Computed values

Ba2SrUO6 [R-3], neutral Sr-on-Ba antisite, 30-atom cell
functional: PBEsol
theoretical widest band gap in the vicinity of the Fermi level: 2.316 eV
theoretical ε(lowest unoccupied) − ε(highest occupied): 2.316 eV

Te [P212121], (010) surface, 17.0 Å film
functional: HSE06
theoretical band-gap energy: 0.7 eV
lab value: bulk Te (P3221): band gap 0.33 eV